Calculated properties

Crystal	Symmetry	System	Theory	Remark	Result	experiment
Ga2AlN3	Cm	+1.5% biaxial strain in the (001) plane	PBEsol+D3	-	computed lowest direct bandgap 2.269 eV	Ga2AlN3 (alloy, P63mc): band gap 4.09 eV (film, photoluminescence peak)
SrGa2As2	P2_1/c	-	PBEsol+D3(BJ)	-	CBM effective mass 0.31 m_0	-
O2-LiCoO2	-	-1.5% biaxial strain in the (0001) plane	HSE	-	computed energy gap 4.26 eV	-
ZrSe2	P-3m1	-	DFT-LDA	-	elastic tensor component C44 21.98 GPa	-
ordered Al0.5In1.5O3	R-3	R3 order with 12% unlike pairs	GGA-PBE	doubtful: it includes the strain energy of another functional's geometry	enthalpy of formation -1.82 eV atom⁻¹	-
SnGeO4	Pmn21	+1% biaxial strain in the (010) plane	HSE06@PBE	-	computed energy gap 2.22 eV	-
2H-Si0.5Ge0.5	-	-	GGA-PBEsol	-	CBM effective mass 0.27 m_0	-
NaScSe2O6	Pnma	+6.75% shear strain between [010] and [100]	r²SCAN	doubtful: the cells may differ in a second way, such as a distortion that only some of them made, so their differences needn't come from the stated change	reciprocal of the direction-averaged inverse hole effective mass 1.939 m_0; E_strain 0.227 meV per atom	-
Ba2SrTi3O9	Cmmm	-3% biaxial strain in the (001) plane	SevenNet-l3i5 (machine-learned potential)	-	average volume per atom 12.4 Å³ per atom	-
Pd4PbSi	Pmmn	-	r²SCAN	-	density of states N(E) averaged over approximately E_F ± 0.4 eV 0.464 states/eV per atom	-
W2MoV3Si3	I4mm	-	GGA-PBEsol	-	average volume per atom 13.6 Å³ per atom	-
Rb12IClBr10	C2/m	-	r²SCAN	-	CBM effective mass 0.33 m_0	-